DFT results

rock-salt BaO in Fm-3m by LDA => computed energy gap 1.69 eV [measured: band gap = 3.95 eV]
Ni$_6$GaGe$_2$Sb in P3m1, No. 156 by r²SCAN => computed energy gap 0.00 eV
SiSeS in P2$_1$/c, No. 14 by r2SCAN+rVV10 => crystal density 3.08 g cm⁻³, energy relative to the most stable decomposition products 6 meV/atom, cohesion energy 4.14 eV/atom [measured: SiSeS (phase not stated): density = 2.67 g/cm³ (orthorhombic, shock-synthesised, X-ray density)]
Ir$_7$PtBe$_2$Ga$_6$ intermetallic in P4mm, No. 99 by r²SCAN => volume per atom 13.2 Å³/atom
strontium holmium osmium oxide (Sr$_2$HoOsO$_6$) in I4/m, No. 87, (100) surface by r²SCAN => surface energy σ 1.39 J/m2
Pb$_2$ZnSi$_2$O$_7$ in P$\bar{4}$2$_1$m, No. 113 by r²SCAN => bulk elastic modulus 82 GPa
Mn16CoNi3Bi8 in P422 by r²SCAN => maximum magnetic moment on an individual atom 3.79 μB, spontaneous magnetization 1.37 T, absolute DOS spin polarization at E$_F$ 58 %, energy gain of the FM state over the most stable alternative spin configuration 65 meV per magnetic atom
Li2P2Se6 in C2/m, (111) surface by r2SCAN+rVV10 (remark: perhaps lowered by a distortion) => surface energy σ 0.21 J/m2
MnGeTeO$_6$ in P312, No. 149 by r2SCAN+U => elastic shear modulus 66 GPa, Young's modulus E 172 GPa
BaSi2 in Fd-3m by r2SCAN+rVV10 => elastic shear modulus 21 GPa, Young's modulus E 54 GPa
Be$_3$SiPS$_2$Cl$_3$ in I2$_1$2$_1$2$_1$, No. 24 by r2SCAN+rVV10 => volume per atom 18.3 Å³/atom
Na$_8$Ba$_4$Mg$_3$Zn(PO$_4$)$_8$ in P$\bar{1}$, No. 2 by HSE06 => computed energy gap 6.95 eV
manganese cobalt boride (Mn$_3$Co$_{20}$B$_6$) in Fm$\bar{3}$m, No. 225, dilute solid solution of copper by r²SCAN => dilute heat of solution of Cu 0.07 eV, heat of solution of copper at its solubility limit 0.07 eV, Cu-induced volume change per dopant atom -0.1 Å3, ΔH$_{sol}$(saturation) − ΔH$_{sol}$(elemental reference) 0.00 eV
zirconium aluminum silicide (Zr$_3$Al$_2$Si) in Pnma, No. 62 by r²SCAN => volume per atom 19.2 Å³/atom
lutetium tungsten oxide (Lu$_2$WO$_6$) in P2/c, No. 13, no spin by HSE06 => computed direct gap E$_g$^dir 4.81 eV, crystal density 9.70 g cm⁻³
Cu2Nb8O21 in C2/m by r²SCAN => elastic shear modulus 87 GPa, Young's modulus E 231 GPa
YSi2 in P6/mmm, (21-30) surface by LDA => work function 4.23 eV [measured: YSi2 (phase not stated): work function = 3.48 eV (thermionic emission)]
LiBN in Immm, No. 71 by r2SCAN+rVV10 => magnetic moment per atom 0.00 μ_B/atom
K3Cu3P2 in R-3m by HSE06 => computed direct gap E$_g$^dir 2.09 eV
lithium molybdenum indium phosphide (LiMoIn$_{26}$P$_{26}$) in F$\bar{4}$3m, No. 216 by r2SCAN+rVV10 => computed energy gap 0.00 eV
Mg11Cd6InSe6S12 in P1 by r²SCAN => crystal density 3.54 g cm⁻³, energy relative to the most stable decomposition products 65 meV/atom, cohesion energy 3.43 eV/atom
Zr$_3$V$_2$Si$_3$C in P6$_3$/mcm, No. 193 by r²SCAN => maximum magnetic moment on an individual atom 1.10 μB, spontaneous magnetization 0.00 T, absolute DOS spin polarization at E$_F$ 0.00 %, energy gain of the FM state over the most stable alternative spin configuration -18 meV per magnetic atom
Li2Sr2Mg2SiTe3 in P-3m1 by r²SCAN => r2SCAN high-frequency relative permittivity 7.06
K2Si2O5 in P21/c by r²SCAN => formation enthalpy -2.74 eV/atom [measured: K2Si2O5 (monoclinic, Cc): formation enthalpy = -2508.7 kJ/mol (298 K)]